compound & space group & case & functional & remark & result & lab value \\
\hline
(001) rutile tin dioxide surface & - & thickness t = 9.6 Å & vdW-DF-cx & doubtful: it includes the strain energy of another functional's geometry & surface energy σ 2.1 J/m2 & - \\
In3GaSe3S & P3m1 & neutral S vacancy, 32-atom cell & r2SCAN+D3(BJ) & - & average outward breathing displacement of the defect's nearest neighbours -0.226 Å; maximum change in position of a host atom 0.226 Å & - \\
PbSnSeTe & R3m & (11-20) surface, 6.7 Å film & PBEsol & doubtful: it includes the strain energy of another functional's geometry & surface energy σ 0.4 J/m2 & - \\
(010) orthorhombic ordered Mg₀.₅Zn₀.₅O surface & Pmc2₁ & thickness t = 11.4 Å & rigid-ion Morse (force field) & - & surface energy σ 1.2 J/m2 & - \\
trigonal SrZn₂P₂ & P3̄m1 & neutral Sr vacancy defect (Vac_{Sr}), 30-atom simulation cell & PBEsol & - & calculated largest energy gap near the Fermi level 0.737 eV; calculated electronic gap between occupied and empty levels 0.000 eV & undoped SrZn2P2 (P-3m1): band gap = 1.7 eV (powder, diffuse reflectance) \\
trigonal Mo₄SSe₃Te₄ & P3m1 & Bi incorporated on the Te sublattice (Bi_{Te}) (site 3 of 4), 1 out of 12 & LDA & doubtful & net spin magnetisation per cell 0.000 μ_B; maximum site-projected spin moment 0.000 μ_B & - \\
L12 La₃In & Pm3̄m & neutral In vacancy defect (Vac_{In}), 32-atom simulation cell & r2SCAN & - & average outward breathing displacement of the defect's nearest neighbours 0.055 Å; maximum change in position of a host atom 0.055 Å & - \\
trigonal zirconium ditelluride (ZrTe₂) & P3̄m1 & - & PBE+D3(BJ) & - & cell volume per atom 28 Å³/atom & - \\